DFT results

formula & symmetry & case & functional & result & experiment \\
\hline
PtS$_6$Sn$_2$ & C2/m & - & HSE06@PBE & calculated E$_g$ (direct) 2.293 eV & - \\
Al$_2$AsInSb$_2$(100) surface & Imm2 & 10.8 Å film & HISS+SOC & calculated E$_g$ (direct) 1.726 eV & - \\
AuBa$_2$N$_2$(010) surface & C2/c & 8.5 Å film & HSE06 & calculated E$_g$ (direct) 0.376 eV & - \\
CdNa$_2$Se$_4$Si(100) surface & I$\bar{4}$2m & 11.2 Å film & HISS & calculated E$_g$ (direct) 3.441 eV & - \\
Ga2O3 & Pbcn & - & HSE06 & calculated E$_g$ (direct) 4.485 eV & Ga2O3 (β, C2/m): smallest direct gap 4.9 eV (ARPES) \\
As$_2$GaIn$_4$P$_3$(100) surface & Imm2 & 6.2 Å film & PBEsol & calculated E$_g$ (direct) 0.672 eV & - \\
HfK$_2$Li$_2$Se$_4$(010) surface & C2/m & 4.0 Å film & r2SCAN & calculated E$_g$ (direct) 3.055 eV & - \\
AuI$_6$Tl(100) surface & C2/m & 21.6 Å film & PBEsol & calculated E$_g$ (direct) 0.501 eV & - \\
Al$_3$As$_3$InSb & P3m1 & - & LDA & calculated E$_g$ (direct) 0.322 eV & - \\
Hg$_2$STe$_3$Zn$_2$(010) surface & Cm & 4.3 Å film & HSE06 & calculated E$_g$ (direct) 2.859 eV & - \\
Cu$_2$Se$_2$Sr(10$\bar{1}$1) surface & P$\bar{3}$m1 & 9.5 Å film & HISS+SOC & calculated E$_g$ (direct) 2.290 eV & - \\
yttrium fluoroselenide (YSeF) & P6$_3$/mmc & (11$\bar{2}$0) facet, 5.9 Å film & HISS & calculated E$_g$ (direct) 3.546 eV & - \\
Br$_5$Fr$_4$Rb(010) surface & Immm & 7.3 Å film & HSE06 & calculated E$_g$ (direct) 5.032 eV & - \\
Cd$_2$OSe(110) surface & Cmc2$_1$ & 3.6 Å film & HSEsol & calculated E$_g$ (direct) 2.920 eV & - \\
Cd$_3$Se$_2$Te$_3$Zn$_2$(11$\bar{2}$0) surface & R3m & 8.7 Å film & BEEF-vdW & calculated E$_g$ (direct) 1.421 eV & - \\
mercury sulfide (HgS) & Pmn2$_1$ & - & LAK & calculated E$_g$ (direct) 1.177 eV & HgS (red HgS, P3121): band gap 2.1 eV \\
BeS$_5$Zn$_4$(11$\bar{2}$0) surface & R3m & 3.7 Å film & HISS & calculated E$_g$ (direct) 4.736 eV & - \\
silicon phosphide (SiP) & R$\bar{3}$m & 2D form, 2 layers & HISS & calculated E$_g$ (direct) 3.170 eV & bulk SiP (Cmc21): band gap 1.71 eV \\
calcium stannate (CaSnO$_3$) & Cmcm & (110) facet, 9.0 Å film & HSE06 & calculated E$_g$ (direct) 3.218 eV & - \\
CoAsO4 & Imma & - & HSE06 & calculated E$_g$ (direct) 4.581 eV & - \\
Ag$_2$MgSe$_4$Ti(100) surface & I$\bar{4}$ & 8.9 Å film & HSE06 & calculated E$_g$ (direct) 2.026 eV & - \\
CuHgInTe$_3$(010) surface & Cm & 4.4 Å film & PBEsol & calculated E$_g$ (direct) 1.030 eV & - \\
Hf$_2$S$_4$Se$_2$Zr & Cm & 2D form, 1 layer & HISS+SOC & calculated E$_g$ (direct) 1.981 eV; direction-averaged hole mass m$_h$ (harmonic mean) 0.240 mₑ & - \\
Sr2Cu2ZnO2S2 & I4/mmm & - & LDA & calculated E$_g$ (direct) 0.883 eV & - \\
Cd$_2$Rb$_2$SSe$_2$(110) surface & C2/m & 12.2 Å film & LDA & calculated E$_g$ (direct) 1.492 eV & - \\
HgSe$_2$Te$_3$Zn$_4$(11$\bar{2}$0) surface & R3m & 8.5 Å film & HISS & calculated E$_g$ (direct) 2.504 eV & - \\
alpha-rubidium telluride & Pnma & - & HSE06 & calculated E$_g$ (direct) 2.496 eV & - \\
Rb2CdSnTe4 & I-42m & (100) surface, 4.4 Å film & HISS & calculated E$_g$ (direct) 2.707 eV & - \\
Br$_2$Cl$_4$K$_2$S(101) surface & I4/m & 11.3 Å film & r2SCAN & calculated E$_g$ (direct) 2.118 eV & - \\
molybdenum ditelluride (MoTe$_2$) & P$\bar{6}$m2 & 2D form, 2 layers & revTPSS & calculated E$_g$ (direct) 1.087 eV & MoTe2 (P63/mmc): smallest direct gap 1.06 eV (roughly, as the A exciton's energy, at an unstated temperature, by spectroscopic ellipsometry, on exfoliated multilayer flakes) \\
MgAg2GeS4 & I-4 & (100) surface, 8.5 Å film & PBEsol & calculated E$_g$ (direct) 1.320 eV & - \\
Hg$_2$MgTe$_3$(010) surface & Imm2 & 20.6 Å film & HSE06 & calculated E$_g$ (direct) 1.331 eV & - \\